{"formula": "HfNb2C3", "sg": "P-3m1", "xc": "DFT-PBEsol", "calculated band gap [eV]": 0.0}
{"formula": "YBiV2O8", "sg": "I-4m2", "xc": "hybrid DFT (HSE06)", "calculated band gap [eV]": 4.0, "experimental value": "Bi0.5Y0.5VO4 (alloy, I41/amd): band gap = 2.7 eV (diffuse reflectance onset)"}